Simulation summary

Formula  Symmetry  System  Theory  Remark  Computed band gap [eV]  observed
ordered Zr0.5Ti0.5MoSi2  Pmm2, orthorhombic  -  RPBE  -  0.0  -
Sr2TiSnO6  I4/m, tetragonal  -  GGA-PBEsol  -  3.1  -
FeAs4  C2/c, monoclinic  -  PBE0  doubtful: the step to a band edge, which was taken from another method's bands, may not hold here  2.3  -
calcite-type AlBO3  R-3c  -  HSE  -  7.9  -
Au4NF  P-43m, cubic  pressure: 2.5 GPa  B3LYP  -  1.1  -
SnGe5  C2/m, monoclinic  under biaxial strain of +0.5% in the (001) plane  DFT-LDA  -  0.0  -
NiPt  R-3m, rhombohedral  under biaxial strain of +1% in the (0001) plane  GGA-PBE  -  0.0  unstrained Pt0.5Ni0.5 (alloy, disordered fcc, Fm-3m): band gap 0 eV (a metal, no gap)
In3PAs2  Cmc21, orthorhombic  -  GGA-PBEsol  -  0.0  In3PAs2 (alloy, F-43m): band gap 0.7 eV (0 K, transmission edge and photoluminescence)